Simulation summary

Compound  Space group  System  Theory  Remark  Highest-frequency Γ mode without LO–TO splitting [cm-1]  experiment
TiCo3B2  P6/mmm  -  HSE06  doubtful; without LO-TO splitting  735  -
NbS2  -  freestanding sheet, -1% uniaxial strain in its plane, at right angles to a shortest lattice vector  PBEsol  without LO-TO splitting  407  -
AuGaO2  P63/mmc  -  PBEsol  without LO-TO splitting  694  -
VMnCo6  P-6m2  -  PBEsol  without LO-TO splitting  320  -
Co4CuIn  F-43m  -  MACE-MPA-0 (machine-learned potential)  without LO-TO splitting  299  -
MgAl2PbO6  R3  -  optPBE-vdW  without LO-TO splitting  665  -
ScInSe3  P2/m  -  SevenNet-0+D3(BJ) (machine-learned potential)  without LO-TO splitting  302  -
HgWO4  I41/a  -  SevenNet-l3i5 (machine-learned potential)  without LO-TO splitting  821  HgWO4 (C2/c): highest zone-centre phonon 924 cm⁻¹ (powder, Raman scattering at ambient pressure)
ThCr2Si2-type BaPd2As2  I4/mmm  at 4.5 GPa  r²SCAN  without LO-TO splitting  187  -
MgV2O6  C2/m  -  PBEsol  without LO-TO splitting  1009  highest zone-centre phonon 922 cm⁻¹ (monoclinic brannerite-type, powder, 300 K, Raman)
Ru2RhNiAl4  P4mm  -  PBEsol  without LO-TO splitting  392  -
Zr6RuSi2  P-62m  -  PBEsol  without LO-TO splitting  313  -
CdPb3S3Se  Pmmm  -  PET-MAD-S 1.6 (machine-learned potential)  without LO-TO splitting  224  -
CdGaSbSe  R3m  -  PET-OMat-S (machine-learned potential)  without LO-TO splitting  208  -
Al4SeS3  Cm  -  PET-MAD-S 1.6+D3(BJ) (machine-learned potential)  without LO-TO splitting  464  -
ordered Cd0.4Hg0.6Te  I-4m2  -  WC  without LO-TO splitting  157  -
ordered CdS0.5Te0.5  R3m  -  Stillinger-Weber (force field)  without LO-TO splitting  347  -
PoSe2  C2/m  -  optB88-vdW  without LO-TO splitting  162  -
Sn3SeTe2  P-3m1  -  r²SCAN  without LO-TO splitting  141  -
Ga4TeSe5  C2  -  PBEsol  without LO-TO splitting  224  -
Y5N  R-3m  -  PBEsol  without LO-TO splitting  386  -
wolframite-type GaNbO4  -  -  MACE-MPA-0 (machine-learned potential)  without LO-TO splitting  778  -
BaBi2Se6  P-31m  -  MACE-MPA-0 (machine-learned potential)  without LO-TO splitting  170  -
Ta3MoC4  I4/mmm  -  PBEsol  without LO-TO splitting  644  -
Ru7Ni3  P-6m2  -  PET-OMat-S (machine-learned potential)  without LO-TO splitting  272  -
ordered Si1.5Ge0.5C  Cm  -  SevenNet-l3i5 (machine-learned potential)  without LO-TO splitting  702  -
Sc2Co4SnGe  P4/nmm  -  PBEsol  without LO-TO splitting  313  -
La3Mg5ScGa6  F222  -  MACE-MPA-0 (machine-learned potential)  without LO-TO splitting  242  -
RbLiAg2Se2  C2/m  -  PBEsol  without LO-TO splitting  500  -
InAl11O17  P63/mmc  -  r²SCAN  without LO-TO splitting  1044  -
K2CuAuI6  I4/mmm  -  PET-OMAD-S (machine-learned potential)  without LO-TO splitting  258  -
rocksalt NpTe  -  -  PBEsol  without LO-TO splitting  158  -